{"compound": "CoPd5", "space_group": "Cmmm", "method": "r2SCAN", "cell length a [angstrom]": 3.850, "lattice constant b [angstrom]": 11.63, "lattice constant c [angstrom]": 3.880, "density [g/cm³]": 11.30, "average nearest-neighbor distance ⟨dNN⟩ [angstrom]": 2.699, "minimum distance from Co to its nearest neighbors [angstrom]": 2.692}
{"compound": "Pt₅Ni₃", "space_group": "Cmmm, no. 65", "system": "spins ferromagnetic", "method": "PBEsol", "cell length a [angstrom]": 7.395, "lattice constant b [angstrom]": 7.658, "lattice constant c [angstrom]": 3.791, "density [g/cm³]": 17.81, "average nearest-neighbor distance ⟨dNN⟩ [angstrom]": 2.615}
{"compound": "ScZr₂Cu₃Al₃", "space_group": "Amm2, no. 38", "method": "r2SCAN", "cell length a [angstrom]": 3.957, "lattice constant b [angstrom]": 11.34, "lattice constant c [angstrom]": 6.622, "density [g/cm³]": 5.578, "average nearest-neighbor distance ⟨dNN⟩ [angstrom]": 2.599}
{"compound": "strontium orthostannate", "space_group": "I4/mmm, no. 139", "system": "at 15 GPa", "lab value": "Sr2SnO4 (K2MgF4 type, I4/mmm) at ambient pressure: a = 4.037, c = 12.53 Å", "method": "r2SCAN", "cell length a [angstrom]": 3.927, "lattice constant c [angstrom]": 12.31, "density [g/cm³]": 6.258, "average nearest-neighbor distance ⟨dNN⟩ [angstrom]": 2.085, "avg. NN distance at the Sn site (6 neighbors) [angstrom]": 1.989}
{"compound": "Sc3Ga2N5", "space_group": "I-4m2", "system": "-2.4% biaxial strain in the (001) plane", "method": "r2SCAN", "cell length a [angstrom]": 3.260, "lattice constant c [angstrom]": 24.42, "density [g/cm³]": 4.406, "average nearest-neighbor distance ⟨dNN⟩ [angstrom]": 2.026, "minimum distance from N to its nearest neighbors [angstrom]": 1.968, "d_max from N to its first coordination shell [angstrom]": 2.087}
{"compound": "Ru₂Cu₇Al₃", "space_group": "I-4m2, no. 119", "system": "+2% biaxial strain in the (001) plane", "method": "r2SCAN", "cell length a [angstrom]": 3.759, "lattice constant c [angstrom]": 21.28, "density [g/cm³]": 8.037, "average nearest-neighbor distance ⟨dNN⟩ [angstrom]": 2.549, "minimum distance from Cu to its nearest neighbors [angstrom]": 2.514, "d_max from Cu to its first coordination shell [angstrom]": 2.663}
{"compound": "monoclinic benzene (C₆H₆)", "space_group": "P2₁/c, no. 14", "method": "HSE06+D3", "cell length a [angstrom]": 5.623, "lattice constant b [angstrom]": 5.560, "lattice constant c [angstrom]": 7.860, "density [g/cm³]": 1.133, "average nearest-neighbor distance ⟨dNN⟩ [angstrom]": 1.083, "β angle of the conventional unit cell [degrees]": 111.3}
{"compound": "Bi₂SbTe₃", "space_group": "P-3m1, no. 164", "system": "-1.5% uniaxial strain along [0001]", "method": "r2SCAN+D3(BJ)", "cell length a [angstrom]": 4.402, "lattice constant c [angstrom]": 24.12, "density [g/cm³]": 7.567, "average nearest-neighbor distance ⟨dNN⟩ [angstrom]": 3.073, "minimum distance from Te to its nearest neighbors [angstrom]": 3.057, "d_max from Te to its first coordination shell [angstrom]": 3.254}
{"compound": "PbTi₂SnO₆", "space_group": "Fm-3m, no. 225", "system": "at 2 GPa", "method": "HSE06", "cell length a [angstrom]": 7.802, "density [g/cm³]": 7.240, "average nearest-neighbor distance ⟨dNN⟩ [angstrom]": 2.112, "minimum distance from O to its nearest neighbors [angstrom]": 1.950, "d_max from O to its first coordination shell [angstrom]": 1.950, "dilatation ΔV/V [%]": -1.000}
{"compound": "Ti₆CoAg", "space_group": "I4/mmm, no. 139", "method": "PBEsol", "cell length a [angstrom]": 4.268, "lattice constant c [angstrom]": 13.61, "density [g/cm³]": 6.084, "average nearest-neighbor distance ⟨dNN⟩ [angstrom]": 2.700}
{"compound": "C₄H₉NO₃", "space_group": "P2₁2₁2₁, no. 19", "lab value": "a = 5.11, b = 7.618, c = 13.628 Å (12 K, diffraction, on the paper's own axes)", "method": "HSE06+D3", "cell length a [angstrom]": 5.086, "lattice constant b [angstrom]": 7.656, "lattice constant c [angstrom]": 13.48, "density [g/cm³]": 1.507, "average nearest-neighbor distance ⟨dNN⟩ [angstrom]": 1.094}
{"compound": "Cs₂HfBr₅I", "space_group": "I4mm, no. 107", "system": "-2% biaxial strain in the (110) plane", "method": "HSE06", "cell length a [angstrom]": 7.980, "lattice constant c [angstrom]": 11.06, "density [g/cm³]": 4.580, "average nearest-neighbor distance ⟨dNN⟩ [angstrom]": 2.921, "minimum distance from Cs to its nearest neighbors [angstrom]": 3.918, "d_max from Cs to its first coordination shell [angstrom]": 4.006}